formula; symmetry; method; V/N [A^3/atom]; measured
InPS4; I-4; rev-vdW-DF2; 24.2; volume = 23.87 Å³/atom (diffraction)
rutile SnO₂; -; r²SCAN; 12.1; volume = 11.92 Å³/atom (diffraction)
CeRh3; Pm-3m; PBE; 16.7; volume = 16.28 Å³/atom (diffraction)
Ba8Sn4S15; Pca21; RPBE; 31.8; -